Computed values

Task: estimate the DFT (PBEsol) result for a N substitutional on O (N$_{O}$) (site 9 of 10) in VNbTa$_2$O$_{10}$ (Pm) (10% N) (remark: doubtful).
Answer: total spin magnetic moment of the cell 0.143 Bohr magnetons and maximum site-projected spin moment 0.076 Bohr magnetons

Task: estimate the DFT (PBE) result for RuTiO$_4$ (Cmmm).
Answer: net spin moment 0.22 Bohr magnetons per atom

Q: What does PBE+D4 give for CSi$_3$ (R3m)?
A: The density of electronic states g(E) within roughly 0.2 eV on either side of the Fermi level is 0.221 states/eV per atom and the ⟨v$_F$⟩ is 7.906 10⁵ m/s.

Task: estimate the DFT (PBEsol) result for the face-centered cubic Ru (0 0 1) surface (9.5 Å film) (remark: doubtful: it includes the strain energy of another functional's geometry).
Answer: surface energy γ 3.48 J/m²

Q: What does r²SCAN+D3(BJ) give for a neutral S vacancy (Vac$_{S}$) (next to 3 V) in VMoS$_4$ (P-6m2) (24-atom cell)?
A: The density of electronic states g(E) within roughly 0.4 eV on either side of the Fermi level is 0.220 states/eV per atom.

Task: estimate the DFT (PBE) result for Zr2TiSnS8 (C2/m).
Answer: calculated electronic gap between occupied and empty levels 0.000 eV

Task: estimate the DFT (PBEsol) result for a neutral H interstitial in C15 ZrV2 (Fd-3m) (24-atom cell, V-rich).
Answer: energy of formation -0.85 eV

Task: estimate the BLYP result for the B27 FeB (0 0 1) surface (4.0 Å film).
Answer: net spin moment 1.01 Bohr magnetons per atom

Q: What does r2SCAN meta-GGA give for NiCo$_2$Si$_6$ (I4/mmm)?
A: The average volume per atom is 12.6 Å^3/atom.

Task: estimate the r2SCAN meta-GGA result for neutral Zr on the Hf site (Zr$_{Hf}$) in TiZrHfN$_3$ (P3m1) (24-atom cell).
Answer: average outward relaxation of the first-neighbor shell around the defect 0.038 Å and maximum host-atom displacement 0.039 Å

Q: What does DFT (PBEsol) give for a two-dimensional crystal of InTe (P6$_3$/mmc) (3 layers)?
A: The calculated smallest valence-to-conduction band gap at the same k-point is 0.783 eV.
Experiment gives InTe (P63/mmc) a band gap of 1.8 eV (film, 2 layers, scanning tunnelling spectroscopy).

Q: What does DFT (PBEsol) give for ordered Sn$_{0.75}$Si$_{0.25}$O$_2$ (Immm)?
A: The E$_f$ is -1.93 eV per atom.

Q: What does DFT (PBEsol) give for the CuCdS$_2$ (11-20) surface (P3m1) (5.7 Å film)?
A: The density of electronic states g(E) within roughly 0.2 eV on either side of the Fermi level is 0.825 states/eV per atom.

Q: What does r2SCAN meta-GGA give for a Ga substitutional on Sn (Ga$_{Sn}$) in ordered Sn$_{0.25}$Si$_{0.75}$ (P3m1) (1 in 9)?
A: The calculated electronic gap between occupied and empty levels is 0.000 eV.

Task: estimate the DFT (PBEsol) result for the (100) surface of CeNi2GaAs (I4mm) (8.1 Å film).
Answer: WF 4.02 eV

Q: What does optB88-vdW give for the MnP-type CrP (1 0 0) surface (5.3 Å film) (remark: doubtful)?
A: The density of electronic states g(E) within roughly 0.2 eV on either side of the Fermi level is 1.062 states/eV per atom.

Q: What does SevenNet-0 (machine-learned potential) give for a Si substitutional on N (Si$_{N}$) (next to 2 Ga and 2 In) in GaIn$_2$N$_2$As (C2) (1 in 10)?
A: The ΔE$_{sub}$ is 0.53 eV.

Task: estimate the PBE+D3(BJ) result for Sb substituting for Se (site 1 of 3) in SnSSe (Cm) (1 in 9) (remark: doubtful).
Answer: total spin magnetic moment of the cell 0.353 Bohr magnetons and maximum site-projected spin moment 0.045 Bohr magnetons

Task: estimate the DFT (PBE) result for TaGeSi (P3$_2$12) (remark: doubtful).
Answer: density of electronic states g(E) within roughly 0.2 eV on either side of the Fermi level 0.364 states/eV per atom

Q: What does r²SCAN+rVV10 give for the YbSi (0 0 1) surface (Cmcm) (7.7 Å film)?
A: The density of electronic states g(E) within roughly 0.2 eV on either side of the Fermi level is 0.541 states/eV per atom.

Q: What does SevenNet-l3i5 (machine-learned potential) give for NiCoAsSb (P3m1)?
A: The C$_{44}$ is 35.21 GPa, the polycrystalline Poisson's ratio ν (Hill average) is 0.382, the polycrystalline P-wave velocity is 4.561 km/s, the aggregate shear-wave velocity V$_S$ is 1.992 km/s and the Θ$_D$ (elastic) is 266.4 K.

Q: What does DFT-LDA give for the (11-20) surface of In2PSb (P3m1) (4.3 Å film)?
A: The surface energy γ is 0.45 J/m².

Q: What does DFT (PBEsol) give for the SnMoSi (0001) surface (P3$_2$12) (4.7 Å film)?
A: The mean nearest-neighbour (NN) spacing is 2.554 Å, the vertical distance between the film's topmost and bottommost nuclei is 3.553 Å and the smallest interatomic separation is 2.419 Å.

Task: estimate the PET-OMAD-S (machine-learned potential) result for Nb$_2$Ta$_2$BC (P-3m1).
Answer: modulus of rigidity (Hill average) 80.66 GPa, VRH Young's modulus 212.9 GPa, C$_{11}$ 359.4 GPa, C$_{12}$ 111.0 GPa, C$_{13}$ 119.3 GPa and C$_{33}$ 354.5 GPa

Task: estimate the DFT (PBE) result for Mg substituting for In in CuAu-ordered InGaP2 (P-4m2) (1 in 8).
Answer: cell length a 4.024 Å, unit-cell edge length c 5.781 Å, ⟨d⟩ from the doped site to its 4 NNs 2.512 Å and per-atom volume change ΔV/V$_0$ -0.564 %

Task: estimate the rSCAN result for RbCsGeF$_6$ (F-43m) (remark: doubtful).
Answer: highest Γ-point phonon frequency of the simulation cell 623.8 cm⁻¹

Task: estimate the PET-OMAD-S (machine-learned potential) result for Tl4Ga4Se2TeS5 (Pm).
Answer: E$_f$ -0.54 eV per atom

Task: estimate the DFT (PBEsol) result for ordered Zr$_{0.25}$Ti$_{0.75}$O$_2$ (I-42m).
Answer: crystal density 4.960 g/cm³, mean nearest-neighbour (NN) spacing 1.898 Å, cell length a 4.844 Å, unit-cell edge length c 10.35 Å, avg. distance from Zr to its 4 NNs 2.074 Å and avg. distance from Ti to its 4 NNs 1.892 Å

Task: estimate the BLYP result for neutral As on the In site (As$_{In}$) (site 1 of 3) in ordered In$_{0.75}$Al$_{0.25}$As$_{0.25}$Sb$_{0.75}$ (R3m) (32-atom cell).
Answer: density of electronic states g(E) within roughly 0.4 eV on either side of the Fermi level 0.491 states/eV per atom

Task: estimate the DFT (PBE) result for the Heusler SnAg$_2$Li (1 1 0) surface (6.9 Å film).
Answer: WF 4.19 eV

Task: estimate the LDA (VWN) result for a sheet of rhombohedral GeSe (R3m) (2 layers).
Answer: calculated E$_g$ 0.90 eV
Experimentally, GeSe (Pnma) has a band gap of 1.26 eV (nanostructure, 4 layers, diffuse reflectance).

Task: estimate the r2SCAN meta-GGA result for a neutral Cd vacancy (V$_{Cd}$) in hexagonal CdTe (36-atom cell).
Answer: average outward relaxation of the first-neighbor shell around the defect -0.202 Å and maximum host-atom displacement 0.252 Å